Computed values

Hf3Zr2TiN6 (space group C2/m), +2.4% uniaxial strain along [001] by PET-OMAD-S (machine-learned potential) → total energy per atom referenced to zero strain 6.255 meV/atom, longitudinal stress in uniaxial tension (+) or compression (−) 7.502 GPa
Ti₂PbBaO₆ (space group P4/mmm, tetragonal), at 15 GPa by PET-OMAD-S (machine-learned potential) (remark: without LO-TO splitting) → highest-frequency Γ mode without LO–TO splitting 761 1/cm
Zn6SnPbO2 (space group Fm-3m) by PBE → calculated density 7.415 g/cm^3, mean nearest-neighbour (NN) spacing 2.371 Å, cell parameter a 8.759 Å, mean distance between the zinc site and the 2 closest atoms 2.190 Å
Sr₃P₂As₄I₄ (space group P3m1, trigonal) by PET-OMAD-S (machine-learned potential) (remark: doubtful: it relaxed to a cell whose proportions differ from the given one's by over 8%; without LO-TO splitting) → highest-frequency Γ mode without LO–TO splitting 375 1/cm
InGa2Sb2As (space group P3m1), +0.5% biaxial strain in the (11-20) plane by PBEsol → cell parameter a 4.328 Å, lattice constant c 10.69 Å, calculated density 5.509 g/cm^3, mean nearest-neighbour (NN) spacing 2.623 Å, shortest In–neighbor distance in the first coordination shell 2.636 Å, d_max from In to its first coordination shell 2.746 Å
silicon carbide (SiC) (space group P6₃/mmc, hexagonal), at 2 GPa by GFN1-xTB (tight binding) → lowest Γ-point phonon frequency excluding acoustic modes (imaginary reported as negative) 60.29 1/cm
ZnNi (space group Pm-3m, cubic), on the lattice of AgZn by PBEsol → mean nearest-neighbour (NN) spacing 2.698 Å, mean distance between the nickel site and the 8 closest atoms 2.698 Å
Ca₂AsCl (space group P3m1, trigonal), +3% biaxial strain in the (0001) plane, other dimensions held by PBEsol → low-frequency dielectric constant 11.1
ZnMgO₂ (space group P3m1, trigonal), -4.5% biaxial strain in the (0001) plane by rigid-ion Morse (force field) → total energy per atom referenced to zero strain 28.29 meV/atom, average in-plane stress (tensile positive) -9.172 GPa
Pt2NiSi6 (space group Immm) by SevenNet-l3i5 (machine-learned potential) → lowest Γ-point phonon frequency excluding acoustic modes (imaginary reported as negative) 73.47 1/cm
MoTaSe₄, free-standing 2D crystal, -1% uniaxial strain in its plane, at right angles to a shortest lattice vector by PBEsol → DOS within ~0.2 eV of E_F 0.588 states/eV per atom, total energy per atom referenced to zero strain 1.013 meV/atom, uniaxial stress as force per unit width (positive for tension) -0.926 N/m
1T-titanium diselenide (space group P-3m1, trigonal) by optB88-vdW → mean atomic volume 22.4 A^3/atom [measured: volume 21.80 Å³/atom (diffraction)]
Sn₅Si₃ (space group Cm, monoclinic) by r2SCAN → shortest Si–neighbor distance in the first coordination shell 2.586 Å, d_max from Si to its first coordination shell 2.668 Å
NiPd (space group P-3m1, trigonal) by revPBE → total magnetic moment per atom 0.50 μ_B/atom
NaLiTa2O6 (space group P4/mmm) by r2SCAN (remark: doubtful) → electron effective mass 0.42 m0
rutile-type iridium oxide, +2% uniaxial strain along [001], other dimensions held by r2SCAN (remark: without LO-TO splitting) → highest-frequency Γ mode without LO–TO splitting 734 1/cm [measured: unstrained IrO2 (rutile, P42/mnm): highest zone-centre phonon 752 cm⁻¹ (A1g, highest of Raman-active modes only, Raman scattering)]
AlSc₂Y₂N₅ (space group Cm, monoclinic), -2.4% uniaxial strain along [100] by PBEsol → d_max from Al to its first coordination shell 2.325 Å, average lateral strain 0.639 %
InCuLiS₃ (space group Imm2, orthorhombic), at 1.5 GPa by PBEsol → mean atomic volume 18.1 A^3/atom
vacancy-ordered double perovskite cesium tellurium chloride, -1% uniaxial strain along [110] by PBEsol (remark: doubtful) → directionally averaged hole effective mass (harmonic mean) 2.035 m0
Co₄CaSrO₈ (space group Imm2, orthorhombic) by PBE+U → ΔH_f -1.87 eV atom⁻¹
WSSe (space group P-6m2, hexagonal), P-6m2 order with 0% unlike pairs by PBE+D3(BJ) → calculated band gap 0.85 eV [measured: WSSe (P3m1): optical gap 1.9 eV (film, 1 layer, 0 K, photoluminescence)]
ZrGeTe4 (space group Cmc21), +0.75% shear strain between [100] and [001] by HSE06@PBE → calculated direct band gap 0.788 eV
LiAg7 (space group Fm-3m), +1.6% uniaxial strain along [110], other dimensions held by LDA → DOS within ~0.2 eV of E_F 0.275 states/eV per atom, total energy per atom referenced to zero strain 2.127 meV/atom, longitudinal stress in uniaxial tension (+) or compression (−) 2.839 GPa
K3PdMnO4 (space group Cmcm) by PBE+U → cell parameter a 6.271 Å, b-axis lattice constant 9.357 Å, lattice constant c 11.26 Å
LiCd₂Ge (space group F-43m, cubic), at 4.5 GPa by PBEsol → mean atomic volume 17.6 A^3/atom
B₂NP (space group P3m1, trigonal) by LDA (remark: without LO-TO splitting) → highest-frequency Γ mode without LO–TO splitting 979 1/cm
FeCo₃ (space group Pm-3m, cubic) by LDA (VWN) → total magnetic moment per atom 1.82 μ_B/atom
Co₅Ta₃B₂ (space group P4/mbm, tetragonal) by PBE → maximum local spin moment 0.010 Bohr magnetons
Au2CuInBi (space group P3m1) by r2SCAN → calculated density 12.28 g/cm^3, mean nearest-neighbour (NN) spacing 2.756 Å, cell parameter a 4.561 Å, mean distance between the bismuth site and the 5 closest atoms 2.877 Å
Zn₂CdMg₃O₆ (space group P3m1, trigonal), -1% biaxial strain in the (0001) plane by PBE → total energy per atom referenced to zero strain 1.424 meV/atom, average in-plane stress (tensile positive) -1.800 GPa
TiHfSi₂O₈ (space group Immm, orthorhombic) by LAK → ΔH_f -3.12 eV atom⁻¹
Ti4Mo2CN (space group P-3m1), at 8 GPa by r2SCAN → DOS within ~0.2 eV of E_F 0.783 states/eV per atom